DFT results

Task: estimate the PBEsol result for NbO2 (I41/a) ((001) biaxial strain, ε = -1.5%) (remark: doubtful: the gap is so narrow that the bands may be inverted).
Answer: directional harmonic mean hole mass ⟨1/m_h*⟩⁻¹ 1.165 mₑ

Q: What does PBEsol give for GaIn2BiO6 (R3)?
A: The directional harmonic mean hole mass ⟨1/m_h*⟩⁻¹ is 2.656 mₑ.

Task: estimate the PBEsol result for TiZrPb2O6 (I4/m) (+3% biaxial (001) strain at constant perpendicular cell length).
Answer: directional harmonic mean hole mass ⟨1/m_h*⟩⁻¹ 0.674 mₑ, E(ε) − E(0) 25.60 meV atom⁻¹ and average in-plane normal stress (+ tensile, − compressive) 9.974 GPa

Q: What does GLLB-SC give for Ge2As2Te5 (P-3m1) (+1% [11-20] uniaxial strain) (remark: doubtful: the k-points may have missed a band edge, or a crossing of bands)?
A: The directional harmonic mean hole mass ⟨1/m_h*⟩⁻¹ is 0.070 mₑ.

Task: estimate the PBE result for fluorite MgF2 (Fm-3m) (-3% [110] uniaxial strain) (remark: doubtful).
Answer: directional harmonic mean hole mass ⟨1/m_h*⟩⁻¹ 2.012 mₑ

Task: estimate the PBEsol result for WMoCaBaO8 (I-4) (remark: doubtful).
Answer: directional harmonic mean hole mass ⟨1/m_h*⟩⁻¹ 2.553 mₑ

Q: What does PBEsol give for Ta2ScYO8 (Cm)?
A: The directional harmonic mean hole mass ⟨1/m_h*⟩⁻¹ is 2.703 mₑ.

Q: What does r2SCAN give for GaIn4P5 (R3m)?
A: The directional harmonic mean hole mass ⟨1/m_h*⟩⁻¹ is 0.187 mₑ.

As measured, unstrained NiPS3 (C2/m) has an ordered moment of 1.05 μB (for Ni, by neutron diffraction).
Q: What does rev-vdW-DF2 give for NiPS3 (C2/m) (+1% biaxial (001) strain at constant perpendicular cell length)?
A: The directional harmonic mean hole mass ⟨1/m_h*⟩⁻¹ is 0.791 mₑ, the largest local magnetic moment (spin contribution) is 1.050 μB, the E(ε) − E(0) is 1.826 meV atom⁻¹ and the average in-plane normal stress (+ tensile, − compressive) is 1.770 GPa.

Q: What does PBE give for TiSiO4 (P21) (remark: doubtful)?
A: The directional harmonic mean hole mass ⟨1/m_h*⟩⁻¹ is 1.711 mₑ.

Q: What does PBEsol give for Al5GaN6 (P-6m2)?
A: The directional harmonic mean hole mass ⟨1/m_h*⟩⁻¹ is 0.515 mₑ.

Task: estimate the AM05 result for SnGe3SeTe3 (Cm) (+2% biaxial (001) strain at constant perpendicular cell length).
Answer: directional harmonic mean hole mass ⟨1/m_h*⟩⁻¹ 0.309 mₑ